Simulation summary

Sb7As (No. 160) by DFT (PBE) → elastic constant C44 25.14 GPa, Poisson's ratio (Hill average) 0.245, longitudinal speed of sound in a polycrystal 3.171 km/s, transverse speed of sound in a polycrystal 1.843 km/s, elastic Debye temperature 193.9 K
VW2N3 (No. 187) by SevenNet-0 (machine-learned potential) → elastic constant C44 53.49 GPa, Poisson's ratio (Hill average) 0.371, longitudinal speed of sound in a polycrystal 5.909 km/s, transverse speed of sound in a polycrystal 2.675 km/s, elastic Debye temperature 417.4 K
Ni5Mg4Ga (No. 83) by PET-OMat-S (machine-learned potential) → elastic constant C44 74.96 GPa
YAlN2 (No. 166) by PET-OMAD-S (machine-learned potential) → elastic constant C44 97.29 GPa
PtCoNi2Si8 (No. 99) by PET-OMat-S (machine-learned potential) → elastic constant C44 44.02 GPa, Poisson's ratio (Hill average) 0.372, longitudinal speed of sound in a polycrystal 5.827 km/s, transverse speed of sound in a polycrystal 2.633 km/s, elastic Debye temperature 367.9 K
YInN2 (R-3m) by PET-OMat-S (machine-learned potential) → elastic constant C44 59.97 GPa, Poisson's ratio (Hill average) 0.292, longitudinal speed of sound in a polycrystal 5.989 km/s, transverse speed of sound in a polycrystal 3.244 km/s, elastic Debye temperature 448.9 K
Ga2AlNP2 (No. 156) by DFT (PBEsol) → elastic constant C44 44.56 GPa
Cd2HgTe3 (I-4m2) by Stillinger-Weber (force field) → elastic constant C44 21.31 GPa, Poisson's ratio (Hill average) 0.315, longitudinal speed of sound in a polycrystal 3.174 km/s, transverse speed of sound in a polycrystal 1.650 km/s, elastic Debye temperature 169.9 K
Ru (Fm-3m) by DFT (PBE) → elastic constant C44 241.8 GPa, Poisson's ratio (Hill average) 0.258, longitudinal speed of sound in a polycrystal 6.769 km/s, transverse speed of sound in a polycrystal 3.868 km/s, elastic Debye temperature 532.4 K; vs experimental value: Ru (P63/mmc): Debye temperature = 600 K (0 K); Ru (hcp, P63/mmc): Poisson's ratio = 0.25 (298 K, annealed), longitudinal speed of sound = 6530 m/s (293 K), transverse speed of sound = 3740 m/s
cubic niobium mononitride by DFT (PBE) → elastic constant C44 74.06 GPa, Poisson's ratio (Hill average) 0.323, longitudinal speed of sound in a polycrystal 7.599 km/s, transverse speed of sound in a polycrystal 3.886 km/s, elastic Debye temperature 586.6 K; vs experimental value: C44 = 117 GPa (295 K, neutron scattering), Poisson's ratio = 0.26 (sound velocity), Debye temperature = 363 K (calorimetric, heat capacity); NbN (hexagonal epsilon-NbN, P63/mmc): longitudinal speed of sound = 8.77 km/s (ceramic, 300 K, ultrasonic interferometry), transverse speed of sound = 4.91 km/s (ceramic, 300 K, ultrasonic interferometry)
PbGe2C (R3m) by MACE-MPA-0 (machine-learned potential) → elastic constant C44 19.17 GPa, Poisson's ratio (Hill average) 0.315, longitudinal speed of sound in a polycrystal 3.477 km/s, transverse speed of sound in a polycrystal 1.808 km/s, elastic Debye temperature 217.9 K
fcc indium by DFT (PBE) → elastic constant C44 8.24 GPa